- C₂H₁₂B₂N₂ (P2₁/c): rVV10 (remark: doubtful) m_e* 1.37 m0
- Ag4Hf2Se5S (Pm): PBEsol median optical transition energy 3.409 eV
- CdScSbS (R3m): MACE-MPA-0 (machine-learned potential) (remark: without LO-TO splitting) top zone-centre optical mode 314 cm⁻¹
- Pd₂PtCd₂Se₈ (C2/m): rSCAN N(E) within ~0.4 eV of E_F 0.273 states/eV per atom
- Ta₂W₂Co (I4/mmm): PET-OMat-S (machine-learned potential) (remark: not the ground state) mean atomic volume 15.9 Å3/atom
- Bi2O2Se (I4/mmm), -1.5% uniaxial strain along [100]: PBEsol mean atomic volume 18.1 Å3/atom [measured: unstrained Bi2O2Se (I4/mmm): volume = 18.49 Å³/atom (diffraction)]
- UMn₂Ge₂ (I4/mmm), (001)-plane biaxial strain: +2.4%: HSE06 (remark: doubtful) strain energy 9.632 meV/atom, average of the two in-plane principal stresses (tension taken as positive) 3.001 GPa
- Sn4SSe3 (C2/m), -1.6% uniaxial strain along [001]: LDA theoretical E_gap 0.00 eV [measured: unstrained Sn4SSe3 (alloy, Pnma): band gap = 0.99 eV (77 K)]
- Sc₂CoAl (P4/mmm): PBEsol+DMFT largest long-lived d-shell local moment in the paramagnetic state 0.444 Bohr magnetons, largest unscreened (instantaneous) d-shell local moment 1.485 Bohr magnetons, quasiparticle mass enhancement 1.570
- ErMn4Fe2Sn6 (Cmm2): PBE lattice parameter a 5.436 Å, cell length b 9.456 Å, unit-cell edge length c 8.972 Å
- C₄H₆Cl₁₀Si₄ (P-1), external pressure of 8 GPa: r2SCAN+D3(BJ) mean atomic volume 14.0 Å3/atom [measured: C4H6Cl10Si4 (P-1) at ambient pressure: volume = 18.94 Å³/atom (293 K, diffraction)]
- C₉H₁₁ClN₂O (P-1): rVV10 mean atomic volume 9.8 Å3/atom [measured: volume = 10.41 Å³/atom (293 K, diffraction)]
- Fe₃PtPdNi₇ (Pmmm): BEEF-vdW (remark: doubtful: it includes the strain energy of another functional's geometry) ΔH_f -0.06 eV per atom
- YO₂ (I4₁/amd): TPSS theoretical E_gap 0.00 eV
- Sb₃AsSeS₂ (Cm): optB88-vdW ΔH_f -0.07 eV per atom
- gamma-tellurium dioxide (P2₁2₁2₁), under +2.25% shear between [010] and [100]: r2SCAN m_e* 0.66 m0
- DyFe₃Al₂ (P6/mmm): PBE ΔH_f -0.27 eV per atom
- BaSrRh2O6 (P3m1), +1.2% biaxial strain in the (0001) plane: r2SCAN-L theoretical E_gap 0.00 eV
- As₂SSe₂ (C2/m), external pressure of 0.5 GPa: HSE06+D3(BJ) m_e* 0.17 m0
- SrPbHf₂O₆ (Imm2), (100)-plane biaxial strain: +1.5%: r2SCAN median optical transition energy 7.448 eV, strain energy 6.290 meV/atom, average of the two in-plane principal stresses (tension taken as positive) 4.907 GPa
- Ag4Pb (R-3m): HSE06 mean atomic volume 20.6 Å3/atom
- RuIrCo₄ (C2/m): PBEsol min. optical phonon freq. at Γ (imag. as negative) -99.06 cm⁻¹
- C6H6B2F2O4 (P-1): r2SCAN+D4 mean atomic volume 9.1 Å3/atom [measured: volume = 9.34 Å³/atom (100 K, diffraction)]
- Sr2Cu2SnGe3 (Amm2): PBEsol bulk modulus B 64 GPa
- CuBiTe (C2/c): LDA ΔH_f 0.09 eV per atom
- Ba₆MgHg (I4/mmm): MS-B86bl N(E) within ~0.2 eV of E_F 1.272 states/eV per atom
- chromium hexafluoride (CrF₆) (R-3), (11-20)-plane biaxial strain: +1.5%: rev-vdW-DF2 strain energy -0.480 meV/atom, average of the two in-plane principal stresses (tension taken as positive) 0.379 GPa
- Sr₃PbO₄ (Pm-3m): TASK m_e* 0.37 m0
- Co4Rh (I4/m), at 16 GPa: r2SCAN (remark: doubtful) mean atomic volume 10.9 Å3/atom
- InAl₃BN₅ (Cm): r2SCAN ΔH_f -1.08 eV per atom
- Sn₆SSeTe₄ (Cm): PET-MAD-S 1.6 (machine-learned potential) isotropic shear modulus μ (Hill approximation) 16.46 GPa, VRH Young's modulus 41.59 GPa, Voigt-Reuss-Hill Poisson ratio ν_VRH 0.264, longitudinal sound speed in the polycrystalline material 2.935 km s⁻¹, polycrystalline transverse sound velocity 1.663 km s⁻¹, Θ_D (elastic) 175.2 K
- hexagonal Mn3Sn (P63/mmc): MACE-MPA-0 (machine-learned potential) bulk modulus B 82 GPa [measured: bulk modulus = 64.5 GPa (hexagonal kagome, antiferromagnetic, single crystal, 300 K, resonant ultrasound spectroscopy)]